DFT results

| Crystal | Symmetry | Case | Theory | Atomic volume [Å^3/atom] | experiment |
|---|---|---|---|---|---|
| tetragonal CoInSn | P4/mbm, no. 127 | 1 + 1 superlattice | HSE06 | 18 | - |
| hexagonal UAuSn | P63/mmc, no. 194 | - | r²SCAN | 22 | - |
| tetragonal Ti2Ta2NbWCo2 | P-4m2, no. 115 | 1 + 1 superlattice | r2SCAN+rVV10 | 15 | - |
| BaAlSnH | P3m1 | - | r²SCAN | 24 | - |
| CdSiN2 | I-42d | - | PET-OMAD-S (machine-learned potential) | 12 | - |
| monoclinic HfZrCSi | Pm, no. 6 | - | SevenNet-l3i5 (machine-learned potential) | 15 | - |
| Cs2Al2BiAsH2 | P3m1 | 2 + 2 superlattice | HSE06 | 28 | - |
| hexagonal ordered CuAl0.5Ga0.5O2 | P-6m2, no. 187 | 2 + 2 superlattice | MACE-MPA-0 (machine-learned potential) | 11 | - |
| NbC | P-6m2 | - | PET-OMat-S (machine-learned potential) | 12 | NbC (Fm-3m): volume = 11.16 Å³/atom (diffraction) |
| trigonal Na2SrSeS | P-3m1, no. 164 | 2 + 2 superlattice | HSE06 | 26 | - |
| chalcopyrite MgSiP2 | I-42d | - | PET-MAD-S 1.6 (machine-learned potential) | 21 | volume = 20.65 Å³/atom (diffraction) |
| orthorhombic BAl2PSb2 | Imm2, no. 44 | - | r²SCAN | 22 | - |
| monoclinic KTiO3 | C2/m, no. 12 | - | HSE06 | 12 | - |
| tetragonal ZrGeO4 | I41/amd, no. 141 | - | HSE06 | 12 | ZrGeO4 (I41/a): volume = 10.41 Å³/atom (diffraction) |
| tetragonal NiPtSi | P4/nmm, no. 129 | - | r²SCAN | 13 | - |
| MgAl2Se2S2 | P-4 | 2 + 2 superlattice | HSE06 | 24 | - |
| trigonal ScNbCN | P-3m1, no. 164 | 4 + 4 superlattice | PBEsol | 11 | - |
| monoclinic ordered Ag2SiTe0.5S0.5Se2 | Cm, no. 8 | 1 + 1 superlattice | HSE06 | 25 | - |
| Cu3Ag3In2 | R-3m | 2 + 2 superlattice | SG4 | 16 | - |
| tetragonal FeCoNi2 | P4/mmm, no. 123 | - | MS1 | 11 | - |
| cubic Ta | Im-3m, no. 229 | - | N12-SX | 19 | volume = 18.06 Å³/atom (diffraction) |
| CsKRbAu3As2 | R-3m | 2 + 2 superlattice | HSE06 | 31 | - |
| Ba8PbGeP2 | P4/mmm | 2 + 2 superlattice | HSEsol | 40 | - |
| cubic ordered Pt3Al0.5Ga0.5 | Fm-3m, no. 225 | 1 + 1 superlattice | r²SCAN | 15 | - |
| tetragonal CuHg2GaS4 | I-42m, no. 121 | - | SevenNet-0 (machine-learned potential) | 23 | - |
| orthorhombic InAg3Sb | Pmmn, no. 59 | - | PBEsol | 20 | - |
| rhombohedral Bi4Te2S | R-3m, no. 166 | - | LDA | 31 | - |
| hexagonal YSiGe | P6/mmm, no. 191 | 4 + 4 superlattice | r2SCAN+D3(BJ)+SOC | 20 | - |
| trigonal ZrNiAuAl | P-3m1, no. 164 | - | PBEsol | 16 | - |
| Fe3Co3Pt2 | P21/m | 2 + 2 superlattice | PET-OMat-S (machine-learned potential) | 12 | - |
| monoclinic HfTiZnN | P2/m, no. 10 | 1 + 1 superlattice | r²SCAN | 14 | - |
| orthorhombic NbWC2 | Pmm2, no. 25 | 3 + 3 superlattice | PBEsol | 11 | - |